First-principles data

zinc-blende ZnTe | GGA-PBE | volume 29.5 Å³/atom; vs experiment: volume = 28.08 Å³/atom (diffraction)
Zr₂TiC₃ (space group P3̄m1) | SevenNet-0 (machine-learned potential) | volume 12.2 Å³/atom
face-centered cubic Pt | PET-OMat-S (machine-learned potential) | volume 15.6 Å³/atom; vs experiment: volume = 15.09 Å³/atom (diffraction)
α-quartz SiO2 (space group P3121) | revPBE+D3(BJ) | volume 12.3 Å³/atom; vs experiment: volume = 12.57 Å³/atom (diffraction)
zinc-blende InP (space group F4̄3m), +1.5% axial strain in the [001] direction | PET-MAD-S 1.6 (machine-learned potential) | volume 25.8 Å³/atom; vs experiment: unstrained InP (F-43m): volume = 25.03 Å³/atom (diffraction)
NiAs-type NiSb, +1.5% axial strain in the [0001] direction | GGA-PBEsol | volume 16.9 Å³/atom; vs experiment: unstrained NiSb (P63/mmc): volume = 17.28 Å³/atom (diffraction)
RhAl₃ (space group Pm3̄m) | PET-OMAD-S (machine-learned potential) | volume 14.2 Å³/atom
TiMoN (space group P3m1) | RPBE | volume 12.5 Å³/atom
In₂PAs (space group I4̄2d) | PET-OMAD-S (machine-learned potential) | volume 26.8 Å³/atom
half-Heusler ScNiSb (space group F4̄3m), +1.5% (001) biaxial strain | vdW-DF-cx | volume 19.0 Å³/atom
B1 NaBr | r²SCAN | volume 26.1 Å³/atom; vs experiment: volume = 26.64 Å³/atom (diffraction)
Li₂PtIn (space group F4̄3m) | LDA | volume 15.1 Å³/atom